Q: What does PBE0@PBE give for LiAgF2 [Pmn21]?
A: The calculated smallest valence-to-conduction band gap at the same k-point is 4.236 eV.

Task: estimate the PET-OMAD-S (machine-learned potential) result for a sheet of WMo2S4TeSe (-3% biaxial strain in its plane).
Answer: total energy per atom referenced to zero strain 26.20 meV atom⁻¹ and avg. in-plane σ<sub>2D</sub> (tension > 0) -4.996 N/m

Q: What does DFT-PBEsol give for ThCr2Si2-type BaNi<sub>2</sub>As<sub>2</sub> (external pressure of 8 GPa)?
A: The total DOS at the Fermi energy is 0.722 states/eV per atom.

Task: estimate the DFT-PBE result for TiSi<sub>5</sub>N<sub>8</sub> [#82] (external pressure of 9 GPa).
Answer: calculated smallest valence-to-conduction band gap at the same k-point 2.886 eV

Task: estimate the DFT (LDA) result for SnHgS<sub>2</sub> [#166].
Answer: bulk modulus B 77 GPa

Task: estimate the DFT (LDA) result for MoSn2Se6 [C2/m].
Answer: electronic density of states near the Fermi level (within about 0.2 eV) 0.619 states/eV per atom and largest single-site spin moment (m<sub>max</sub>) 0.000 μB

Task: estimate the rev-vdW-DF2 result for TaMoS<sub>2</sub>Te<sub>2</sub> [#187].
Answer: electronic density of states near the Fermi level (within about 0.2 eV) 0.584 states/eV per atom

Q: What does PBE0@PBE give for GaAlO<sub>3</sub> [#8] ((100)-plane biaxial strain: -1.5%)?
A: The calculated smallest valence-to-conduction band gap at the same k-point is 5.938 eV.
In experiments on GaAlO3 (alloy, R-3c), the band gap is 6.45 eV (film, XPS energy-loss onset).

Task: estimate the DFT-PBE result for WMoS2Se2 [Cm] (+2.4% uniaxial strain along [001]).
Answer: calculated smallest valence-to-conduction band gap at the same k-point 1.431 eV
In experiments on WMoS2Se2 (alloy, P63/mmc), the optical gap is 1.74 eV (nanostructure, UV-Vis absorbance).

Q: What does DFT-PBEsol give for WMo [#65] ((100)-plane biaxial strain: +2%)?
A: The min. optical phonon freq. at Γ (imag. as negative) is 138.5 cm⁻¹.

Task: estimate the DFT-r2SCAN result for BaSrTi<sub>2</sub>O<sub>6</sub> [#38].
Answer: formation energy from the elements -3.23 eV per atom

Q: What does revPBE give for Ta<sub>2</sub>O<sub>5</sub> [#139]?
A: The calculated smallest valence-to-conduction band gap at the same k-point is 1.480 eV.
Experiment gives Ta2O5 (Amm2) a band gap of 4.0 eV (powder, diffuse reflectance).

Task: estimate the DFT-PBE result for SrFe2P2 [I4/mmm] (remark: doubtful: it includes the strain energy of another functional's geometry).
Answer: formation energy from the elements -0.75 eV per atom

Task: estimate the MACE-MPA-0 (machine-learned potential) result for LaRu<sub>3</sub>Si<sub>2</sub> [#191] (uniaxially strained by +1.5% along [0001]).
Answer: min. optical phonon freq. at Γ (imag. as negative) 59.33 cm⁻¹

Q: What does PW91 give for cubic GaAs ((001)-plane biaxial strain: -2.4%)?
A: The min. optical phonon freq. at Γ (imag. as negative) is 266.6 cm⁻¹.

Task: estimate the RPBE+D3 result for MgZnSe2 [P3m1] (remark: doubtful: it includes the strain energy of another functional's geometry).
Answer: formation energy from the elements -0.95 eV per atom

Task: estimate the DFT-HSE06 result for EuO [Fm-3m].
Answer: largest single-site spin moment (m<sub>max</sub>) 6.706 μB
Measurements on it find an ordered moment of 6.9 μB (rock salt, for Eu).

Q: What does GFN1-xTB (tight binding) give for alpha-Ti ((0001)-plane biaxial strain: -2.4%) (remark: without LO-TO splitting)?
A: The ω<sub>max</sub>(Γ) is 306 cm⁻¹.

Task: estimate the HSE06@PBE result for a two-dimensional crystal of H<sub>2</sub>CdO<sub>2</sub> (biaxially strained in plane by +2%).
Answer: calculated smallest valence-to-conduction band gap at the same k-point 3.891 eV

Task: estimate the DFT-r2SCAN result for PdAuPb<sub>4</sub> [#97] ((001)-plane biaxial strain: -1.2%).
Answer: (001) out-of-plane strain 1.614 %

Q: What does DFT-PBEsol give for BiSbO4 [P-4m2]?
A: The average volume per atom is 12.7 Å³ per atom.
In the lab, BiSbO4 (C2/c) shows a volume of 12.86 Å³/atom (293 K, diffraction).

Q: What does DFT-r2SCAN give for TiCrCSi [#160] (uniaxial [0001] strain of -4.5%, laterally clamped)?
A: The electronic density of states near the Fermi level (within about 0.2 eV) is 0.777 states/eV per atom, the Fermi velocity averaged over the Fermi surface is 2.391 10⁵ m/s, the total energy per atom referenced to zero strain is 24.86 meV atom⁻¹ and the uniaxial stress (tension positive) is -15.50 GPa.

Q: What does DFT-HSE06 give for SnO<sub>2</sub> [#12]?
A: The calculated band gap is 2.42 eV.
In experiments on SnO2 (rutile, P42/mnm), the band gap is 3.7 eV (0 K).

Q: What does PBE+D3(BJ) give for NbMoSSe<sub>3</sub> [#156]?
A: The density is 6.417 g/cm3, the average nearest-neighbor distance is 2.520 Å, the unit cell dimension a is 3.313 Å, the c-axis length is 12.46 Å and the average distance from the Nb site to its 6 nearest neighbors is 2.574 Å.